Crystal & Space group & Case & Theory & Calculated smallest direct gap [eV] & expt. \\
\hline
Al2PSb(11-20) slab & R3m & 16.6 Å thick film & DFT (PBE) & 0.983 & - \\
MgCdSe2 & P3m1 & (11-20) surface, 6.5 Å film & HSE06@PBE & 2.984 & - \\
A-type La2O3(11-20) slab & - & 9.8 Å thick film & HSE06@PBE & 4.055 & La2O3 (C-form, Ia-3): optical gap = 5.6 eV (film, onset of strong absorption, UV absorption edge) \\
In2GaAl2As5(11-20) slab & R3m & 6.2 Å thick film & DFT (PBEsol) & 0.504 & - \\
γ-SnF2(1 0 1) slab & - & 8.6 Å thick film & hybrid DFT (HSE06) & 4.695 & - \\
sinoite (Si2N2O) & - & (1 1 0) slab, 9.4 Å thick film & DFT (PBEsol) & 3.826 & - \\
In3GaSe4 & Pm & - & hybrid DFT (HSE06) & 1.119 & - \\
rock-salt MgTe(1 1 0) slab & - & 12.5 Å thick film & PBE0@PBE & 1.957 & bulk MgTe (F-43m): band gap = 3.5 eV (quoted in the Experimental column of Table 1) \\